Pt3Al in Pm-3m was studied in PET-OMat-S (machine-learned potential), where its formation enthalpy equals -0.70 eV per atom. When Pt3Al (P4/mbm) is measured, the formation enthalpy is -280 kJ/mol, or -0.7255 eV/atom (quoted from the de Boer 1988 and Pretorius 1991 compilations).
Within revPBE, tetragonal CaSnO$_{2}$S in P4/mmm is found to have a computed E$_{g}$ of 0.00 eV.
Within r2SCAN, B2PN in P-4m2 (-0.8% biaxial strain in the (001) plane) (remark: without LO-TO splitting) is found to have a highest optical phonon frequency at Γ of 931 cm⁻¹.
A two-dimensional crystal of WTe$_{2}$ was studied in PBE, where its computed direct gap E$_{g}$,dir equals 1.062 eV.